Calculations on beta-MoB [Cmcm] with r²SCAN yield an atomic volume of 10.3 Å^3/atom. When MoB (I41/amd) is measured, the volume is 10.23 Å³/atom (diffraction).